DFT results

formula; space group; theory; α_a (300 K) [ppm/°C]; axial thermal expansivity (1/b)(db/dT) at 300 K [ppm/°C]; coefficient of thermal expansion (CTE) in the c direction at 300 K [ppm/°C]; experimental value
monazite LaPO4; -; DFT-r2SCAN; 9.9; 6.5; 8.5; linear thermal expansion coefficient 10.5 10⁻⁶/K (monazite), linear thermal expansion coefficient 10 10⁻⁶/K (polycrystal, 293 to 1273 K)
strontium vanadium oxide (SrV3O7); Pnma; r2SCAN+U; 22.0; 1.9; 1.9; -
marcasite-type RuTe2; Pnnm; DFT-r2SCAN; 9.7; 7.7; 5.3; -
intermetallic CoSn; P6/mmm; DFT-r2SCAN; 11.4; 11.4; 10.7; -